formula & space group & case & measured & method & remark & highest-frequency Γ mode without LO–TO splitting [1/cm] \\
\hline
Ga4Te3Se & #156 & - & - & LDA & without LO-TO splitting & 298 \\
orthorhombic perovskite potassium niobium oxide & - & biaxially strained by +1.2% in the (001) plane & unstrained KNbO3 (orthorhombic perovskite, Amm2): highest zone-centre phonon = 602 cm⁻¹ (ceramic, 300 K, Raman scattering) & GGA-PBEsol & without LO-TO splitting & 560 \\
hR24-tungsten triboride & - & - & - & PET-MAD-S 1.6 (machine-learned potential) & without LO-TO splitting & 977 \\
EuGe2-type barium disilicide & - & pressurized to 2 GPa & BaSi2 (orthorhombic, Pnma): highest zone-centre phonon = 486 cm⁻¹ (film, Raman microscopy) & PET-OMAD-S (machine-learned potential) & without LO-TO splitting & 436 \\